DFT results

Q: What does HSE06@PBE give for delta-HAlO2 in Pmn2_1, no. 31?
A: The calculated smallest direct gap is 7.525 eV.

Q: What does PBE+D3(BJ) give for Mg2PTe2 in P63/mmc?
A: The calculated band gap is 0.00 eV.

Q: What does MACE-MPA-0 (machine-learned potential) give for YNbO4 in P2_1, no. 4?
A: The formation energy is -3.17 eV/atom.

Task: estimate the PET-OMAD-S (machine-learned potential) result for CdZn3S2Se2 in P3m1 (on the lattice of MgZn3S2Se2).
Answer: lowest optical phonon at the zone centre (negative if imaginary) 34.68 cm⁻¹

Task: estimate the PBE+U result for K6Na8Mn2O9 in P-3, no. 147.
Answer: magnetic moment 0.40 μB/atom

Q: What does PBE give for PrMnCo in Ima2 (-2.4% biaxial strain in the (001) plane)?
A: The largest spin moment on one atom is 2.511 μB, the energy relative to the unstrained cell is 6.222 meV/atom and the mean in-plane stress, positive in tension is -2.623 GPa.

Q: What does PBEsol give for ScInAl2O6 in P-3m1, no. 164 (under uniaxial strain of +2% in the [11-20] direction)?
A: The mean transverse strain is -0.650 %.

Q: What does PBEsol give for VMoN2 in P-3m1, no. 164 ((0001) biaxial strain, ε = -3%)?
A: The density of states within about 0.2 eV of the Fermi level is 0.430 states/eV per atom, the mean Fermi velocity is 5.474 10⁵ m/s, the energy relative to the unstrained cell is 40.62 meV/atom and the mean in-plane stress, positive in tension is -25.32 GPa.

Q: What does PBE give for Mg2Cd3S4Se in R3m, no. 160?
A: The volume is 25.6 Å³/atom.

Task: estimate the HSE06 result for a sheet of Sc2BiSbSe4Te2 (-1% biaxial strain in its plane) (remark: doubtful).
Answer: ionization potential 4.74 eV

Q: What does PW91 give for SnGe6Pb in P3m1, no. 156?
A: The calculated band gap is 0.00 eV.

Q: What does PBE give for Mo4Cr4CN7 in P3m1, no. 156 ((0001) biaxial strain, ε = +2.4%) (remark: doubtful)?
A: The volume is 9.5 Å³/atom.

Task: estimate the PBEsol result for SrMnPt in Imma, no. 74 (remark: not the ground state).
Answer: density of states within about 0.2 eV of the Fermi level 0.775 states/eV per atom, spin polarisation near the Fermi level -46.70 % and largest spin moment on one atom 3.488 μB

Task: estimate the RPBE result for TaV2N3 in P-6m2.
Answer: calculated band gap 0.00 eV

Q: What does HSE06@PBE give for GaAlN2 in P3m1, no. 156 ((0001) biaxial strain, ε = -2.4%)?
A: The calculated smallest direct gap is 3.954 eV.

Task: estimate the LDA result for BiVS4 in P-6m2, no. 187 (+2.4% strain along the [1-100] axis, no transverse cell relaxation).
Answer: magnetic moment 0.10 μB/atom

Q: What does MACE-MPA-0+D3(BJ) (machine-learned potential) give for TiSnS4 in P3m1, no. 156 (+2% biaxial strain in (0001), no Poisson relaxation)?
A: The energy relative to the unstrained cell is 8.626 meV/atom and the mean in-plane stress, positive in tension is 3.184 GPa.

Task: estimate the LDA result for Cd6S2SeTe3 in Cm, no. 8 ((001) biaxial strain, ε = -1%).
Answer: longest distance from S to its first shell of neighbours 2.541 Å and strain normal to the (001) plane 1.199 %

Experiment gives ZnS (P63mc) a volume of 19.81 Å³/atom (diffraction).
Task: estimate the PBEsol result for rocksalt ZnS.
Answer: volume 15.8 Å³/atom

Task: estimate the r2SCAN result for ScGaO3 in Cm (-2.4% biaxial strain in the (010) plane, other dimensions held).
Answer: energy relative to the unstrained cell 16.38 meV/atom and mean in-plane stress, positive in tension -10.13 GPa

Q: What does r2SCAN give for TiWZrC2 in R3m, no. 160?
A: The volume is 12.8 Å³/atom.

Q: What does PBE give for Al5P2As2Sb in R3m, no. 160?
A: The formation energy is -0.43 eV/atom.

Measurements on Te (P3121) find a volume of 33.94 Å³/atom (diffraction).
Task: estimate the LDA result for trigonal Te.
Answer: volume 31.0 Å³/atom

Task: estimate the PBE result for ScIn3O6 in Cm, no. 8 (remark: doubtful: it includes the strain energy of another functional's geometry).
Answer: formation energy -1.96 eV/atom

Q: What does PET-MAD-S 1.6 (machine-learned potential) give for Ge2SiC in P-4m2, no. 115 ((001) biaxial strain, ε = -2%)?
A: The energy relative to the unstrained cell is 7.373 meV/atom and the mean in-plane stress, positive in tension is -3.698 GPa.

When Fe (Im-3m) is measured, the saturation moment per atom is 2.2 μB (bcc).
Task: estimate the PBEsol+SOC result for alpha-Fe.
Answer: magnetic moment 2.17 μB/atom

Task: estimate the PBE result for Co5Al2Cu in P3m1, no. 156.
Answer: density of states within about 0.2 eV of the Fermi level 0.813 states/eV per atom, spin polarisation near the Fermi level -44.56 % and largest spin moment on one atom 1.634 μB

Experimentally, GaPO4 (P3121) has a volume of 12.60 Å³/atom (173 K, diffraction).
Q: What does PBE+D3 give for GaPO4 in I-4, no. 82?
A: The volume is 14.7 Å³/atom.

Q: What does PBEsol give for GaAl2PAs2 in P3m1, no. 156 ((0001) biaxial strain, ε = +2%)?
A: The energy relative to the unstrained cell is 8.840 meV/atom and the mean in-plane stress, positive in tension is 3.179 GPa.

Task: estimate the GFN1-xTB (tight binding) result for In3Al2P5 in R3m, no. 160 ((0001) biaxial strain, ε = +2.4%).
Answer: energy relative to the unstrained cell 10.54 meV/atom and mean in-plane stress, positive in tension 2.838 GPa

Q: What does PBEsol give for CdSnO3 in R32, no. 155 (under uniaxial strain of +2.25% in the [1-100] direction) (remark: doubtful)?
A: The hole mass (harmonic mean over directions) is 1.647 m_e.

Q: What does PBE give for Ta3NiSi4 in Pm, no. 6 (remark: doubtful: it includes the strain energy of another functional's geometry)?
A: The formation energy is -0.32 eV/atom.